Within HSEsol, Ag2 K1 P1 Te4 (space group I-42m) is found to have a calculated smallest direct gap of 0.707 eV.

Ba1 Nb1 O6 Ta1 (space group Cm) (uniaxial strain ε = +1.5% along [001]) was studied in HSE06, where its calculated smallest direct gap equals 5.312 eV.

As1 O1 Y1 Zn1 (space group P4/nmm) was studied in HSE06, where its calculated smallest direct gap equals 1.848 eV. When As1 O1 Y1 Zn1 (P4/nmm) is measured, the band gap is 1.9 eV (optical).

Within DSH, chalcopyrite MgSiP2 (space group I-42d) is found to have a calculated smallest direct gap of 2.202 eV. Measurements on it find a band gap of 2.34 eV (chalcopyrite, UV-vis-NIR transmittance).

As1 Cd1 Ga1 S1 (space group R3m) (+1% equibiaxial strain in (0001)) was studied in GW (G0W0 from HSE06), where its calculated smallest direct gap equals 1.706 eV.

BaHfP2O8 (space group P-3m1) was studied in PBEsol, where its calculated smallest direct gap equals 4.548 eV.

Mg4 Pb1 S3 Se2 (space group C2/m) was studied in HSE06, where its calculated smallest direct gap equals 3.017 eV and its mh* (harmonic average over directions) equals 0.429 m_0.

Within HSE06+D3(BJ), P1 Si1 (space group P-3m1) (-1% equibiaxial strain in (0001)) is found to have a calculated smallest direct gap of 2.774 eV. Measurements on unstrained P1 Si1 (Cmc21) find a band gap of 1.71 eV.

Within evGW@r2SCAN, rock-salt CdS (-1% equibiaxial strain in (001)) is found to have a calculated smallest direct gap of 2.970 eV. Experiment gives unstrained CdS (P63mc) a band gap of 2.4 eV (bulk).

Within HSE06, O3 Sc2 (space group Immm) (at the lattice parameters of Ti2O3) is found to have a calculated smallest direct gap of 4.876 eV. In experiments on unstrained O3 Sc2 (cubic, Ia-3), the band gap is 6.0 eV.

As1 F4 K1 (space group C2) (-0.75% equibiaxial strain in (001)) was studied in HISS, where its calculated smallest direct gap equals 7.209 eV.

Ca1 Mg2 N1 Sb1 (space group P4/mmm) was studied in LDA (remark: doubtful: the gap is so narrow that the bands may be crossed or inverted), where its calculated smallest direct gap equals 0.044 eV.